DFT results

DFT-PBE run on (100) MnP-type NiSi surface (space group #62), 5.1 Å slab finished: density of states within about 0.2 eV of the Fermi level = 0.734 states/eV per atom
DFT-PBE run on ordered Ge₀.₅Si₂.₅N₄ (space group #6), Bi on the Si site (site 5 of 5), sublattice concentration 1/15 (remark: doubtful) finished: substitution energy = 7.56 eV
HSE06@PBE run on (11-20) ordered MgS₀.₅Se₀.₅ surface (space group #160), 6.2 Å slab finished: electron affinity = 2.96 eV
DFT-r2SCAN run on Al3 As2 B1 Sb2 (space group #38) finished: volume = 23.4 Å³/atom
LAK run on C5 Ta3 Ti2 (space group #12), neutral Ta vacancy (site 1 of 2), 30-atom supercell finished: density of states within about 0.4 eV of the Fermi level = 0.204 states/eV per atom
DFT-PBE run on Pd2AsPBr2 (space group P21) (remark: doubtful: the cell and its end members may not have kept one structure) finished: energy of mixing from PdPBr and PdAsBr in the P212121 structure = -7.461 meV/atom
DFT-PBEsol run on (001) ordered TiSi₀.₅Ge₁.₅ surface (space group #13), 6.5 Å slab finished: density of states within about 0.2 eV of the Fermi level = 0.822 states/eV per atom
r2SCAN+rVV10 run on As1 Ga1 P2 Se6 (space group #146), 2D sheet, 4-layer-thick film (remark: doubtful) finished: ionization energy = 5.15 eV
DFT-PBE run on (11-20) Ag2 Al1 Cu2 surface (space group #160), 7.0 Å slab (remark: doubtful) finished: density of states within about 0.2 eV of the Fermi level = 0.245 states/eV per atom
DFT-PBEsol run on ordered W₀.₅Mo₀.₅ (space group #65) finished: density of states within about 0.2 eV of the Fermi level = 0.542 states/eV per atom
HSEsol run on ordered Zr₀.₅Ti₀.₅O₂ (space group #13) finished: calculated band gap = 4.22 eV; vs experiment: Zr0.5Ti0.5O2 (alloy, Pbcn): band gap = 3.65 eV (diffuse reflectance at room temperature)
DFT-PBE run on ZnGePAs (space group R3m) finished: lattice constant a = 3.992 Å, lattice constant c = 19.36 Å